1. LiAu in P6$_{3}$/mmc, no. 194: DFT (PBEsol) atomic volume 18.1 Å³/atom
2. α-AlF3 in R-3c, at 10 GPa: DFT (PBEsol) atomic volume 9.3 Å³/atom; vs experiment: AlF3 (R-3c) at ambient pressure: volume 10.90 Å³/atom (diffraction)
3. HfCu2In in Fm-3m: AM05 atomic volume 15.7 Å³/atom
4. delta-Ni$_{2}$Al$_{3}$ in P$\bar{3}$m1, no. 164, +2% uniaxial strain along [0001]: DFT (PBEsol) atomic volume 13.7 Å³/atom
5. KNaH2 in P4/mmm: DFT (PBEsol) atomic volume 18.3 Å³/atom
6. K$_{2}$CsP in Fm$\bar{3}$m, no. 225: MS2 atomic volume 33.4 Å³/atom
7. ZnHg$_{2}$Te$_{3}$ in P3m1, no. 156: DFT (r2SCAN) atomic volume 33.2 Å³/atom
8. zinc-blende ZnS in F$\bar{4}$3m, no. 216, at 4.5 GPa: Stillinger-Weber (force field) atomic volume 18.9 Å³/atom; vs experiment: ZnS (F-43m) at ambient pressure: volume 19.84 Å³/atom (diffraction)
9. ZnSr$_{2}$P$_{2}$ in I4/mmm, no. 139: DFT (PBEsol) atomic volume 28.7 Å³/atom
10. B1 strontium telluride: PET-MAD-S 1.6 (machine-learned potential) atomic volume 37.4 Å³/atom
11. Cu$_{4}$IBr$_{3}$ in P$\bar{4}$3m, no. 215: DFT (PBEsol) atomic volume 22.9 Å³/atom
12. Zn$_{2}$CaSb$_{2}$ in P$\bar{3}$m1, no. 164, at 3 GPa: PET-MAD-S 1.6 (machine-learned potential) atomic volume 24.0 Å³/atom; vs experiment: Zn2CaSb2 (P-3m1) at ambient pressure: volume 25.50 Å³/atom (diffraction)